DFT results

DFT (r2SCAN) predicts that half-Heusler MnIrSb has a cell volume per atom of 19 Å³ per atom.
r²SCAN+rVV10 gives tetragonal DySF in P4/nmm a cell volume per atom of 16 Å³ per atom.
r²SCAN+U predicts that tetragonal NdCrO$_{4}$ in I4$_{1}$/amd has a cell volume per atom of 14 Å³ per atom. Measurements on it find a volume of 13.99 Å³/atom (diffraction).
r²SCAN+rVV10 predicts that PtSeS in P3m1 has a cell volume per atom of 20 Å³ per atom.
DFT (r2SCAN) gives Ag4MoO4 in I-4 a cell volume per atom of 16 Å³ per atom.
r²SCAN+U gives triclinic Ba$_{2}$SrCoO$_{4}$(O$_{2}$) in P-1 a cell volume per atom of 17 Å³ per atom.
DFT (r2SCAN) predicts that NiAlSi in P4/nmm has a cell volume per atom of 14 Å³ per atom.
DFT (r2SCAN) predicts that orthorhombic Cd$_{2}$Zn$_{3}$InGa$_{4}$As$_{5}$S$_{5}$ in Pmm2 has a cell volume per atom of 23 Å³ per atom.
DFT (r2SCAN) predicts that tetragonal Sc$_{2}$AsSe in I4$_{1}$/amd has a cell volume per atom of 20 Å³ per atom.
DFT (r2SCAN) predicts that hexagonal ReRuB$_{2}$ in P-6m2 has a cell volume per atom of 10 Å³ per atom.
r²SCAN+rVV10 predicts that tetragonal Sm$_{2}$O$_{2}$Te in I4/mmm has a cell volume per atom of 20 Å³ per atom. Experiment gives it a volume of 20.23 Å³/atom (diffraction).
r²SCANh predicts that orthorhombic CaTi$_{2}$O$_{5}$ in Pmmn has a cell volume per atom of 13 Å³ per atom.
DFT (r2SCAN) predicts that orthorhombic MgCoCrS$_{4}$ in Imma has a cell volume per atom of 18 Å³ per atom.
r²SCAN+U gives cubic Cu$_{3}$WO$_{6}$ in Ia-3 a cell volume per atom of 11 Å³ per atom. Experimentally, Cu3WO6 (Pa-3) has a volume of 11.75 Å³/atom (diffraction).
hybrid DFT (HSE06) predicts that IrGeP in Pmn21 has a cell volume per atom of 16 Å³ per atom.
r²SCAN+rVV10 predicts that monoclinic AsTe$_{2}$ in C2 has a cell volume per atom of 32 Å³ per atom.
DFT (r2SCAN) gives rhombohedral Ti$_{4}$Nb$_{3}$C$_{2}$N$_{5}$ in R-3m a cell volume per atom of 10 Å³ per atom.
r²SCAN+U gives MnPtO4 in Fdd2 a cell volume per atom of 10 Å³ per atom.
DFT (r2SCAN) gives rhombohedral Ag$_{6}$Cd$_{3}$As$_{4}$Se$_{9}$S$_{3}$ in R3 a cell volume per atom of 26 Å³ per atom.
DFT (r2SCAN) gives trigonal Ce$_{2}$Dy$_{6}$Lu$_{4}$Pt$_{3}$Al$_{2}$Sn$_{7}$O$_{42}$ in P-3m1 a cell volume per atom of 12 Å³ per atom.
DFT (r2SCAN) predicts that monoclinic NaSbP$_{2}$S$_{6}$ in P2$_{1}$ has a cell volume per atom of 24 Å³ per atom.
DFT (r2SCAN) gives cubic Sc$_{3}$TiRh$_{4}$SbTe$_{3}$ in P-43m a cell volume per atom of 20 Å³ per atom.
rev-vdW-DF2 predicts that Sr2SnAsF3 in P3m1 has a cell volume per atom of 22 Å³ per atom.
DFT (r2SCAN) predicts that hexagonal Tc$_{2}$Os$_{2}$C in P6$_{3}$/mmc has a cell volume per atom of 12 Å³ per atom.
r²SCAN+rVV10 gives Sc2Cd2O in P4/nmm a cell volume per atom of 19 Å³ per atom.
DFT (r2SCAN) gives monoclinic AgGeSbS$_{3}$ in P2$_{1}$/c a cell volume per atom of 24 Å³ per atom.
r²SCAN+rVV10 gives Cs3NaMgSe2I2 in I-4m2 a cell volume per atom of 37 Å³ per atom.
DFT (r2SCAN) gives tetragonal BiOI in P4/nmm a cell volume per atom of 26 Å³ per atom. Experimentally, it has a volume of 24.34 Å³/atom (295 K, diffraction).
r²SCAN+rVV10 predicts that tetragonal MgHgCd$_{2}$Se$_{4}$ in I-42m has a cell volume per atom of 28 Å³ per atom.
r²SCAN+rVV10 gives triclinic TaRe$_{5}$Te$_{8}$ in P1 a cell volume per atom of 25 Å³ per atom.
r²SCAN+rVV10 predicts that tetragonal CsGaTe$_{2}$ in P4$_{1}$2$_{1}$2 has a cell volume per atom of 39 Å³ per atom. When CsGaTe2 (C2/c) is measured, the volume is 38.40 Å³/atom (diffraction).
DFT (r2SCAN) gives NaInSb3As in Pnma a cell volume per atom of 31 Å³ per atom.